crystal & space group & functional & unit cell dimension a [Å] & lattice parameter b [Å] & c [Å] & experiment \\
\hline
wurtz-stannite GaCd₂AgS₄ & - & MS2 & 8.172 & 6.921 & 6.623 & a = 8.139, b = 6.939, c = 6.601 Å (293 K, diffraction, on the paper's own axes) \\
topaz-OH (Al₂SiO₆H₂) & Pnma, no. 62 & HSE06+D3 & 8.905 & 8.462 & 4.634 & - \\